DFT results

Calculations on Ge substituting for B in a sheet of BAs (1 in 16) with HSEsol (remark: doubtful: the step to a band edge, which was taken from another method's bands, may not hold here) yield a calculated widest DOS gap near the Fermi level EF of 0.878 eV and a calculated electronic gap between occupied and empty levels of 0.605 eV.
Calculations on a neutral Ba vacancy in BaZnAsF (P4/nmm, No. 129) (calculated in a cell of 32 atoms) with GGA-PBE yield a calculated widest DOS gap near the Fermi level EF of 0.610 eV and a calculated electronic gap between occupied and empty levels of 0.000 eV.
Calculations on a neutral Mg interstitial in MgHgS2 (P-4m2, No. 115) (calculated in a cell of 32 atoms) with GGA-PBE yield a calculated widest DOS gap near the Fermi level EF of 0.823 eV and a calculated electronic gap between occupied and empty levels of 0.271 eV.
With WC, we obtain for Mg3ZnO4 (Pm-3m, No. 221) a calculated widest DOS gap near the Fermi level EF of 2.281 eV and a calculated electronic gap between occupied and empty levels of 2.281 eV.
In the lab, WMoSe2S2 (alloy, P63/mmc) shows an optical gap of 1.74 eV (nanostructure, UV-Vis absorbance). Calculations on a Bi dopant on a Se site (next to 3 W) in WMoSe2S2 (P3m1, No. 156) (1 of 8 replaced) with PBE+D3(BJ) (remark: doubtful: the moment doesn't fit the electron count, so bands are partly filled on this k-mesh) yield a calculated widest DOS gap near the Fermi level EF of 0.425 eV and a calculated electronic gap between occupied and empty levels of 0.000 eV.
Calculations on a Te dopant on a Se site in a sheet of germanium monoselenide (1 of 18 replaced) with GGA-PBE yield a calculated widest DOS gap near the Fermi level EF of 1.114 eV and a calculated electronic gap between occupied and empty levels of 1.114 eV.
Calculations on a Ti dopant on a Sb site (site 2 of 4) in Sb4S5Se (P1, No. 1) (1 of 12 replaced) with PBE0 (remark: doubtful: a missing or small moment may come from starting with too little spin, or none) yield a calculated widest DOS gap near the Fermi level EF of 0.847 eV, a calculated electronic gap between occupied and empty levels of 0.000 eV, a total magnetic moment per cell of 0.000 μB and a largest on-site spin moment of 0.002 μB.
Experiment gives GaAl3O6 (alloy, R-3c) a band gap of 7.88 eV (film, XPS energy-loss onset). With GGA-PBEsol, we obtain for GaAl3O6 (Cm) a calculated widest DOS gap near the Fermi level EF of 3.819 eV and a calculated electronic gap between occupied and empty levels of 3.819 eV.
Calculations on MgHg2Zn3S6 (Cm, No. 8) with HSE06@PBE yield a calculated widest DOS gap near the Fermi level EF of 2.037 eV and a calculated electronic gap between occupied and empty levels of 2.037 eV.
With AM05, we obtain for a P dopant on a Te site (3-fold site) in a sheet of antimony tritelluride (3.7% P doping) a calculated widest DOS gap near the Fermi level EF of 0.703 eV and a calculated electronic gap between occupied and empty levels of 0.000 eV.
Calculations on a neutral Hf-on-Zr antisite (site 2 of 2) in HfZr3O8 (P-42m) (24-atom cell) with HSE06@PBE yield a calculated widest DOS gap near the Fermi level EF of 6.223 eV and a calculated electronic gap between occupied and empty levels of 6.223 eV.
Calculations on a Pb dopant on a Sc site in Sc2AlN3 (Immm, No. 71) (1 of 10 replaced) with GGA-PBEsol yield a calculated widest DOS gap near the Fermi level EF of 0.832 eV and a calculated electronic gap between occupied and empty levels of 0.000 eV.
Calculations on PZT 50/50 (Pmm2, No. 25) with HSEsol yield a calculated widest DOS gap near the Fermi level EF of 3.565 eV and a calculated electronic gap between occupied and empty levels of 3.565 eV.
When undoped Cs2LiYCl6 (Fm-3m) is measured, the band gap is 7.5 eV (estimate from optical spectroscopy). Calculations on Tl substituting for Cs in elpasolite Cs2LiYCl6 (Fm-3m) (1 in 8) with HSEsol yield a calculated widest DOS gap near the Fermi level EF of 6.271 eV and a calculated electronic gap between occupied and empty levels of 6.271 eV.
With mBJ, we obtain for an As dopant on a Se site (site 4 of 4) in Hf2ZrS2Se4 (Cm, No. 8) (1 of 12 replaced) a calculated widest DOS gap near the Fermi level EF of 0.980 eV and a calculated electronic gap between occupied and empty levels of 0.000 eV.
Calculations on a neutral Sb vacancy in Pb4Ti2Sb2O13 (Imm2) (42-atom cell) with HSE yield a calculated widest DOS gap near the Fermi level EF of 0.677 eV, a calculated electronic gap between occupied and empty levels of 0.392 eV, a total magnetic moment per cell of 1 μB and a largest on-site spin moment of 0.616 μB.
With PBEsol+D3(BJ), we obtain for a Sn dopant on an In site in InAlO3 (R32, No. 155) (25% Sn doping) (remark: doubtful: the k-mesh, or the interpolation on it, may be too coarse) a calculated widest DOS gap near the Fermi level EF of 1.874 eV.
Experimentally, undoped ZnS (8H, P63mc) has a band gap of 3.83 eV. Calculations on a Se dopant on a S site (site 2 of 4) in 8H-zinc(II) sulfide (1 of 24 replaced) with PBE+D3(BJ) yield a calculated widest DOS gap near the Fermi level EF of 2.178 eV and a calculated electronic gap between occupied and empty levels of 2.178 eV.
Experiment gives Mg0.5Zn0.5O (alloy) a band gap of 4.5 eV (film). With HSE06@PBE, we obtain for MgZnO2 (P-4m2) a calculated widest DOS gap near the Fermi level EF of 3.607 eV and a calculated electronic gap between occupied and empty levels of 3.607 eV.
In experiments on SnS2 (P-3m1), the band gap is 2.3 eV (hexagonal). With LDA, we obtain for 2H-tin(IV) sulfide a calculated widest DOS gap near the Fermi level EF of 1.181 eV and a calculated electronic gap between occupied and empty levels of 1.181 eV.
With r²SCAN, we obtain for Sb substituting for Mg in MgCd2ZnO4 (P3m1) (1 in 4) a calculated widest DOS gap near the Fermi level EF of 0.624 eV and a calculated electronic gap between occupied and empty levels of 0.000 eV.
With GFN1-xTB (tight binding), we obtain for SnSi4C5 (Cm, No. 8) a calculated widest DOS gap near the Fermi level EF of 1.788 eV and a calculated electronic gap between occupied and empty levels of 1.788 eV.
With GGA-PBE, we obtain for a neutral Cd vacancy in CdZn2Se3 (P3m1, No. 156) (calculated in a cell of 24 atoms) (remark: doubtful: the moment doesn't fit the electron count, so bands are partly filled on this k-mesh) a calculated widest DOS gap near the Fermi level EF of 0.924 eV and a calculated electronic gap between occupied and empty levels of 0.000 eV.
Calculations on a Se dopant on an I site (4-fold site) in RbPb2I5 (I4/mcm, No. 140) (5% Se doping) with GGA-PBEsol yield a calculated widest DOS gap near the Fermi level EF of 1.680 eV and a calculated electronic gap between occupied and empty levels of 0.216 eV.
With GGA-PBEsol, we obtain for C substituting for N (site 1 of 2) in Ti2N2O (Cc) (25% C) (remark: doubtful) a calculated widest DOS gap near the Fermi level EF of 0.202 eV.
With GGA-PBEsol, we obtain for a Zn dopant on an Al site (site 2 of 4) in Al8As7Sb (C2, No. 5) (1 of 16 replaced) a calculated widest DOS gap near the Fermi level EF of 1.106 eV and a calculated electronic gap between occupied and empty levels of 0.000 eV.
Calculations on a neutral Sn-on-Ge antisite in SnGeO4 (Pnc2) (24-atom cell) with HSE06@PBE yield a calculated widest DOS gap near the Fermi level EF of 3.403 eV and a calculated electronic gap between occupied and empty levels of 3.403 eV.
Calculations on SnPb3O4 (I4mm, No. 107) with optB88-vdW yield a calculated widest DOS gap near the Fermi level EF of 0.994 eV and a calculated electronic gap between occupied and empty levels of 0.994 eV.
With HSE, we obtain for titanite (calcium titanium silicate) (C2/c, No. 15) a calculated widest DOS gap near the Fermi level EF of 4.663 eV and a calculated electronic gap between occupied and empty levels of 4.663 eV.
With optB88-vdW, we obtain for HfZrS2Se2 (P3m1, No. 156) (at a (0001) biaxial strain of +2.4%) a calculated widest DOS gap near the Fermi level EF of 0.575 eV and a calculated electronic gap between occupied and empty levels of 0.575 eV.
With r2SCAN0, we obtain for a neutral Hg-on-Zn antisite in HgZnTe2 (P63mc) (32-atom cell) a calculated widest DOS gap near the Fermi level EF of 1.626 eV and a calculated electronic gap between occupied and empty levels of 1.626 eV.
Experimentally, Rb2SnBr3Cl3 (alloy, Fm-3m) has an optical gap of 3.14 eV (diffuse reflectance). With r2SCAN+rVV10, we obtain for Rb2SnBr3Cl3 (Fmm2, No. 42) a calculated widest DOS gap near the Fermi level EF of 2.157 eV and a calculated electronic gap between occupied and empty levels of 2.078 eV.